HSE06 gives NaP5 (Pnma) a calculated smallest direct band-gap energy E$_{g}$,dir of 2.01 eV.
HSE06+D3 predicts that SbOF (Pbca) has a calculated smallest direct band-gap energy E$_{g}$,dir of 4.41 eV, a calculated band gap in the presence of spin-orbit coupling of 4.38 eV, a volumetric mass density of 5.39 g/cm3 and a formation energy with respect to competing phases of -8 meV per atom.
HSEsol gives Y$_{2}$Ti$_{3}$O$_{9}$ (Pnma) a calculated smallest direct band-gap energy E$_{g}$,dir of 4.27 eV, a volumetric mass density of 4.86 g/cm3 and a formation energy with respect to competing phases of 43 meV per atom.
HSE06 gives WSb$_{2}$O$_{6}$ (P-1) a calculated smallest direct band-gap energy E$_{g}$,dir of 2.46 eV and a calculated band gap in the presence of spin-orbit coupling of 2.44 eV. Experiment gives WSb2O6 (P-1) a band gap of 2.42 eV (nanostructure, UV-vis absorption edge of a suspension) and a band gap of 2.38 eV (nanostructure, UV-vis absorption edge of a suspension).
HSE06 gives Ag$_{2}$SnTeS$_{2}$ (Imm2) a calculated smallest direct band-gap energy E$_{g}$,dir of 0.94 eV.
HSE06 predicts that Y2Se5O13 (P-1) has a calculated smallest direct band-gap energy E$_{g}$,dir of 4.46 eV and a calculated band gap in the presence of spin-orbit coupling of 4.45 eV.
HSE06 gives HfSnO3 (R-3) a calculated smallest direct band-gap energy E$_{g}$,dir of 4.11 eV.
r²SCANh predicts that Sr$_{2}$MgTeO$_{6}$ (C2/m) has a calculated smallest direct band-gap energy E$_{g}$,dir of 4.59 eV, a calculated band gap in the presence of spin-orbit coupling of 4.60 eV, a volumetric mass density of 5.70 g/cm3 and a formation energy with respect to competing phases of -67 meV per atom.
HSE06 gives Zr$_{3}$SnO$_{8}$ (Cmmm) a calculated smallest direct band-gap energy E$_{g}$,dir of 4.38 eV and a calculated band gap in the presence of spin-orbit coupling of 4.38 eV.
HSE06 gives SnO(SO$_{4}$) (C2/c) a calculated smallest direct band-gap energy E$_{g}$,dir of 4.97 eV.
HSE06 predicts that Zn$_{3}$Ta$_{2}$O$_{8}$ (C2/c) has a calculated smallest direct band-gap energy E$_{g}$,dir of 5.52 eV and a calculated band gap in the presence of spin-orbit coupling of 5.51 eV. In experiments on it, the band gap is 4.5 eV (powder, UV-Vis diffuse reflectance).
HSE06 gives CaSnO3 (Pnma) a calculated smallest direct band-gap energy E$_{g}$,dir of 4.28 eV.
HSE06 predicts that MgZn$_{2}$Te$_{2}$Se (Cmc2$_{1}$) has a calculated smallest direct band-gap energy E$_{g}$,dir of 2.70 eV and a calculated band gap in the presence of spin-orbit coupling of 2.46 eV.
HSE06 predicts that CaBi$_{2}$Se$_{4}$ (R-3m) has a calculated smallest direct band-gap energy E$_{g}$,dir of 1.31 eV.
HSE06 gives Cu3NbTe4 (I-42m) a calculated smallest direct band-gap energy E$_{g}$,dir of 0.82 eV and a calculated band gap in the presence of spin-orbit coupling of 0.35 eV.
HSE06+D3 gives HoBr2F (P63/mmc) (remark: 4f levels left out) a calculated smallest direct band-gap energy E$_{g}$,dir of 4.95 eV and a calculated band gap in the presence of spin-orbit coupling of 4.79 eV.
HSE06+D3 predicts that Ga$_{2}$SiTe (I-42d) has a calculated smallest direct band-gap energy E$_{g}$,dir of 1.52 eV, a calculated band gap in the presence of spin-orbit coupling of 1.22 eV, a volumetric mass density of 4.92 g/cm3 and a formation energy with respect to competing phases of 37 meV per atom.
HSE06 predicts that Ag$_{3}$SnP$_{7}$ (P2$_{1}$/m) has a calculated smallest direct band-gap energy E$_{g}$,dir of 1.22 eV.
HSE06 gives Sc$_{6}$MoO$_{12}$ (R-3) a calculated smallest direct band-gap energy E$_{g}$,dir of 3.93 eV and a calculated band gap in the presence of spin-orbit coupling of 3.79 eV.
r2SCAN gives CdAlAsS (R3m) a calculated smallest direct band-gap energy E$_{g}$,dir of 1.75 eV.
HSE06 gives ScSbTe$_{3}$ (P2$_{1}$/m) a calculated smallest direct band-gap energy E$_{g}$,dir of 1.19 eV.
HSE06 predicts that CuHg$_{2}$BSe$_{4}$ (I-4) has a calculated smallest direct band-gap energy E$_{g}$,dir of 0.76 eV and a calculated band gap in the presence of spin-orbit coupling of 0.66 eV.
HSE06 gives rutile GeO$_{2}$ a calculated smallest direct band-gap energy E$_{g}$,dir of 3.82 eV and a calculated band gap in the presence of spin-orbit coupling of 3.82 eV. As measured, it has a band gap of 4.68 eV (rutile, 10 K, optical absorption) and an optical gap of 5.35 eV (rutile, direct-allowed transition).
HSE06 predicts that SrCa(O$_{2}$)$_{2}$ (C2/m) has a calculated smallest direct band-gap energy E$_{g}$,dir of 4.69 eV.
HSE06 predicts that AgCu$_{2}$NbSe$_{4}$ (P-42m) has a calculated smallest direct band-gap energy E$_{g}$,dir of 2.71 eV, a calculated band gap in the presence of spin-orbit coupling of 2.12 eV, a volumetric mass density of 5.18 g/cm3 and a formation energy with respect to competing phases of -6 meV per atom.
HSE06 predicts that monticellite (CaMgSiO$_{4}$) has a calculated smallest direct band-gap energy E$_{g}$,dir of 6.55 eV.
r²SCANh predicts that Sr2Si5N8 (Pmn21) has a calculated smallest direct band-gap energy E$_{g}$,dir of 4.48 eV, a volumetric mass density of 3.93 g/cm3 and a formation energy with respect to competing phases of -48 meV per atom. In experiments on it, the optical gap is 4.4 eV (approximate, reflection spectrum).
HSE06 predicts that Cu$_{2}$MgGeTe$_{4}$ (I-42m) has a calculated smallest direct band-gap energy E$_{g}$,dir of 0.94 eV and a calculated band gap in the presence of spin-orbit coupling of 0.66 eV.
HSE06+D3 predicts that Cs2SnSe3 (C2/m) has a calculated smallest direct band-gap energy E$_{g}$,dir of 2.88 eV, a calculated band gap in the presence of spin-orbit coupling of 2.81 eV, a volumetric mass density of 4.54 g/cm3 and a formation energy with respect to competing phases of -25 meV per atom.
HSE06 gives CaZnSe$_{2}$ (Pmn2$_{1}$) a calculated smallest direct band-gap energy E$_{g}$,dir of 2.56 eV and a calculated band gap in the presence of spin-orbit coupling of 2.50 eV.
HSE06 gives SnNbO$_{4}$ (Cm) a calculated smallest direct band-gap energy E$_{g}$,dir of 2.32 eV and a calculated band gap in the presence of spin-orbit coupling of 1.89 eV.
HSE06 gives BaAu$_{2}$P$_{4}$ (Fddd) a calculated smallest direct band-gap energy E$_{g}$,dir of 1.09 eV and a calculated band gap in the presence of spin-orbit coupling of 0.74 eV.